Calculated properties

We ran r²SCAN on hexagonal YNiSn [P-62m] and found that its volume per atom is 19.8 Å³ per atom. Experiment gives YNiSn (Pnma) a volume of 20.30 Å³/atom (diffraction).